First-principles data

crystal  symmetry  system  theory  remark  result  experimental value
orthorhombic I2 Mo1 P2 W1  Pmc21  biaxially strained by -3% in the (010) plane  r2SCAN+D3(BJ)  -  DOS near E_F (about ±0.4 eV) 0.559 states/eV per atom; energy difference ΔE with respect to the unstrained lattice 25.25 meV atom⁻¹; average in-plane stress (tensile positive) -6.036 GPa  -
monoclinic Ga1 Hg1 In2 Mg2  Pm  keeping the Mg2HgIn2Pb lattice  LDA  -  DOS near E_F (about ±0.4 eV) 0.408 states/eV per atom  -
orthorhombic Co1 Si8 W3  Immm  -  PBEsol  -  DOS near E_F (about ±0.4 eV) 0.286 states/eV per atom  -
beta-Fe2PO5  I41/amd  pressurized to 5 GPa  PBEsol  -  DOS near E_F (about ±0.4 eV) 0.531 states/eV per atom; largest local spin magnetic moment μ_spin 3.674 μ_B  Fe2PO5 (Pnma) at ambient pressure: ordered moment 4.22 μB (for Fe, the larger of two iron sites, at 12.1 K)
CoNi4Si10  I4/m  at 10 GPa  PBEsol  -  DOS near E_F (about ±0.4 eV) 0.203 states/eV per atom  -
hexagonal Mg1 P4 Rh6  P-6m2  -  LDA  -  DOS near E_F (about ±0.4 eV) 0.450 states/eV per atom  -
monoclinic Cu5 In3 O4  Cm  pressurized to 4.5 GPa  PBEsol  doubtful  DOS near E_F (about ±0.4 eV) 0.184 states/eV per atom  -
orthorhombic Hf2 O8 Ta1 W1  Cmmm  -  PBEsol  doubtful  DOS near E_F (about ±0.4 eV) 0.499 states/eV per atom  -
hexagonal Al1 B1 Sb2  P-6m2  -  LDA  -  DOS near E_F (about ±0.4 eV) 0.434 states/eV per atom  -
tetragonal Ba1 Nb2 O6 Pb1  I4/mmm  -  LDA  -  DOS near E_F (about ±0.4 eV) 0.301 states/eV per atom  -
orthorhombic Co1 Ni3 Si8  Pmmm  biaxially strained by +1% in the (001) plane  r2SCAN  -  DOS near E_F (about ±0.4 eV) 0.161 states/eV per atom; energy difference ΔE with respect to the unstrained lattice 2.475 meV atom⁻¹; average in-plane stress (tensile positive) 3.091 GPa  -
cubic In6 Ir1 O8 Si2  Fm-3m  biaxially strained by -3.6% in the (001) plane  revTPSS  doubtful  DOS near E_F (about ±0.4 eV) 0.141 states/eV per atom  -
B13N2  R-3m  at 4 GPa  PBEsol  -  DOS near E_F (about ±0.4 eV) 0.176 states/eV per atom  -
orthorhombic B6 Mo5  Cmmm  -  LDA  -  DOS near E_F (about ±0.4 eV) 0.398 states/eV per atom  -
trigonal Re2 S7 Se1 Ti2  P3m1  -  PBE  doubtful  DOS near E_F (about ±0.4 eV) 0.566 states/eV per atom  -
NiMnSb  I-4m2  on the lattice of AuMnSb  WC  -  DOS near E_F (about ±0.4 eV) 0.636 states/eV per atom; largest local spin magnetic moment μ_spin 4.162 μ_B  unstrained NiMnSb (F-43m): ordered moment 3.85 μB (for Mn, XMCD sum rules)
monoclinic Mo1 Nb2 O8 W1  C2/m  biaxially strained by +0.8% in the (100) plane  RPBE  -  DOS near E_F (about ±0.4 eV) 0.449 states/eV per atom; near-E_F spin polarization -5.27 %; largest local spin magnetic moment μ_spin 0.918 μ_B  -
rhombohedral La2 Mg17  R-3m  -  r2SCAN+SOC  -  DOS near E_F (about ±0.4 eV) 0.435 states/eV per atom  -
HfZrN2  P4/nmm  -1.2% biaxial strain in the (110) plane  PBEsol  -  DOS near E_F (about ±0.4 eV) 0.298 states/eV per atom; energy difference ΔE with respect to the unstrained lattice 7.258 meV atom⁻¹; average in-plane stress (tensile positive) -8.435 GPa  -
hexagonal Fe6 Ge3 Lu1 Si3  P-6m2  antiferromagnetic order between adjacent (0001) planes  PBEsol  -  DOS near E_F (about ±0.4 eV) 0.750 states/eV per atom; largest local spin magnetic moment μ_spin 1.363 μ_B; E − E_FM (reference started ferromagnetic) -19.33 meV per Fe atom  -
monoclinic N3 Ti1 Zr2  P21/m  biaxially strained by -2% in the (010) plane  PBEsol  -  DOS near E_F (about ±0.4 eV) 0.346 states/eV per atom; energy difference ΔE with respect to the unstrained lattice 15.76 meV atom⁻¹; average in-plane stress (tensile positive) -11.55 GPa  -
trigonal Nb1 S1 Se3 Ta1  P3m1  biaxially strained by -1.5% in the (0001) plane  PBE+rVV10L  doubtful  DOS near E_F (about ±0.4 eV) 0.668 states/eV per atom  -
orthorhombic Nb1 O8 Ti1 V2  Cmm2  [001]–[100] shear strain: +4.5%  PBE  -  DOS near E_F (about ±0.4 eV) 0.370 states/eV per atom; near-E_F spin polarization 93.56 %; largest local spin magnetic moment μ_spin 1.419 μ_B; energy difference ΔE with respect to the unstrained lattice 6.850 meV atom⁻¹; σ_shear 4.471 GPa  -
Ge5Si3C4  Pm  -  PBE+rVV10L  -  DOS near E_F (about ±0.4 eV) 0.072 states/eV per atom  -